Formula	Space group	Case	Functional	Remark	Result	observed
BaAu2	P6/mmm	-	PET-OMat-S (machine-learned potential)	-	volume 29 A^3/atom	volume = 27.44 Å³/atom (diffraction)
CdI2	P42/nmc, tetragonal	-	r2SCAN+D4	doubtful	mh* (harmonic average over directions) 0.755 m₀	-
ferroelectric LiTaO3	-	+1% biaxial strain in the (0001) plane	PBE0@PBE	-	calculated Eg^dir 6.247 eV	unstrained LiTaO3 (R3c): smallest direct gap = 4.9 eV (298 K)
WMoGeSi3	Amm2, orthorhombic	-	PBEsol	doubtful	electronic DOS in a window of about ±0.2 eV centered on the Fermi energy 0.115 states/eV per atom	-
ThAs2	P4/nmm	-	PBEsol	-	electronic DOS in a window of about ±0.2 eV centered on the Fermi energy 0.363 states/eV per atom; Voigt–Reuss–Hill shear modulus 45.48 GPa; modulus of elasticity (Hill average) 118.6 GPa; C11 173.7 GPa; C12 83.97 GPa; C13 67.61 GPa	-
Y2O3	R-3c, rhombohedral	-	r2SCAN	-	calculated Eg^dir 5.224 eV	Y2O3 (cubic, Ia-3): band gap = 5.6 eV
SrAl2HfO6	Imm2, orthorhombic	-	RPBE	doubtful: it includes the strain energy of another functional's geometry	formation energy from the elements -2.9 eV atom⁻¹	-
SrAl2ZrO6	P4/mmm, tetragonal	-	TPSS	-	CBM effective mass 0.60 m₀	-
Sc5GaN6	P2/m	-	optB88-vdW	doubtful: it includes the strain energy of another functional's geometry	formation energy from the elements -1.9 eV atom⁻¹	-
SnSi3	P-4m2	+3.6% shear strain between [001] and [100]	PBEsol	-	strain energy 5.140 meV per atom; tangential stress 2.026 GPa	-
MgCdSeTe	Pmm2, orthorhombic	-	r2SCAN	-	CBM effective mass 0.16 m₀	-
MgCoO2	Pmn21	+1% biaxial strain in the (010) plane	PBE+U	-	magnetic moment per atom 0.8 μB/atom	-
Mg2CdZnO4	Pmm2, orthorhombic	-	r2SCAN	-	mh* (harmonic average over directions) 1.285 m₀	-
InGaP2	Aem2, orthorhombic	-	PET-OMAD-S+D3(BJ) (machine-learned potential)	-	volume 22 A^3/atom	-
rock-salt GaP	Fm-3m, cubic	-	RPBE	-	volume 18 A^3/atom	GaP (F-43m): volume = 20.24 Å³/atom (diffraction)
tetragonal BaTiO3	P4mm, tetragonal	-	LDA	without LO-TO splitting	highest-frequency Γ mode without LO–TO splitting 499 cm⁻¹	highest zone-centre phonon = 519 cm⁻¹ (polycrystal, Raman)